Calculated properties

r²SCAN predicts that Co2FeSn (space group No. 123) has a volume per atom of 13.3 Å3/atom. Experimentally, SrPd5 (P6/mmm) has a volume of 18.37 Å³/atom (diffraction). AM05 predicts that SrPd5 (space group P6/mmm) has a volume per atom of 18.1 Å3/atom. In experiments on SrAl2O4 (P21), the volume is 13.71 Å³/atom (diffraction). GGA-PBEsol predicts that SrAl2O4 (space group No. 227) has a volume per atom of 11.6 Å3/atom. Measurements on unstrained Ba2CaWO6 (I4/m) find a volume of 14.76 Å³/atom (diffraction). r²SCAN gives Ba2CaWO6 (space group C2/m) (-2% uniaxial strain along [001]) a volume per atom of 14.7 Å3/atom. PET-OMat-S+D3(BJ) (machine-learned potential) gives InGaBP3 (space group P3m1) (-3% uniaxial strain along [0001]) a volume per atom of 18.5 Å3/atom. PET-MAD-S 1.6 (machine-learned potential) predicts that BaYCuSe3 (space group No. 63) has a volume per atom of 26.0 Å3/atom. r²SCAN gives Ta3Fe (space group P4/mmm) a volume per atom of 16.3 Å3/atom. PBE0-1/3+SOC predicts that CsRbNa2ZrTiO6 (space group Amm2) has a volume per atom of 16.3 Å3/atom. HISS predicts that Mg2Cu3P (space group R-3m) has a volume per atom of 14.2 Å3/atom. rMS-RPBEl gives In3GaP3As (space group No. 6) (at 4 GPa) a volume per atom of 24.1 Å3/atom. r2SCAN+SOC gives Ag2Pd2AuSn (space group No. 1) a volume per atom of 17.0 Å3/atom. SCAN+rVV10 predicts that YScAs2 (space group No. 166) has a volume per atom of 22.3 Å3/atom. When AlN (P63mc) is measured, the volume is 10.43 Å³/atom (diffraction). WC gives B1 AlN a volume per atom of 8.3 Å3/atom. HSE gives Hf2WPd (space group No. 65) a volume per atom of 18.3 Å3/atom. LC-ωPBE gives In2Ga3As4Sb (space group No. 8) a volume per atom of 24.6 Å3/atom. BEEF-vdW predicts that RbGaTe2 (space group No. 140) has a volume per atom of 36.9 Å3/atom. mBEEF gives InBiS2 (space group R-3m) a volume per atom of 26.7 Å3/atom. r²SCAN gives LaPd4In2 (space group No. 139) a volume per atom of 19.3 Å3/atom. GGA-PBEsol predicts that ZrNb2Si2 (space group P4/mbm) has a volume per atom of 16.3 Å3/atom. SevenNet-0 (machine-learned potential) gives InHfF5 (space group Imm2) (remark: doubtful) a volume per atom of 21.9 Å3/atom. mBEEF gives ScPtPdIn (space group No. 216) (-2.4% biaxial strain in the (111) plane) a volume per atom of 16.8 Å3/atom. r²SCAN gives Ta3TiCN3 (space group No. 6) a volume per atom of 10.7 Å3/atom. Experimentally, MgTiO3 (R-3) has a volume of 10.25 Å³/atom (diffraction). r²SCAN gives MgTiO3 (space group No. 12) a volume per atom of 11.5 Å3/atom. DFT-LDA gives LaInGaAl2 (space group No. 63) a volume per atom of 21.2 Å3/atom.